LiC (space group Immm) (+1% biaxial strain in the (001) plane) was studied in MACE-MPA-0 (machine-learned potential), where its volume per atom equals 11.8 Å3/atom. Experiment gives unstrained LiC (Immm) a volume of 11.99 Å³/atom (diffraction).

CdAl₂Se₂Te₂ (space group Ama2) (C2 order with 50% unlike pairs) was studied in MS2, where its calculated energy band gap equals 1.07 eV.

TiWRuCu (space group P4mm) was studied in PET-OMat-S (machine-learned potential), where its Hill shear modulus equals 79.98 GPa, its Hill-averaged Young's modulus equals 211.0 GPa, its elastic stiffness coefficient c11 equals 276.3 GPa, its elastic stiffness coefficient c12 equals 185.5 GPa, its elastic stiffness coefficient c13 equals 156.0 GPa and its elastic stiffness coefficient c33 equals 224.3 GPa.

AgBiV₄O₁₂ (space group P-1) (+1.5% uniaxial strain along [010]) was studied in GGA-PBE, where its E(ε) − E(0) equals 1.127 meV per atom and its longitudinal stress in uniaxial tension (+) or compression (−) equals 1.699 GPa.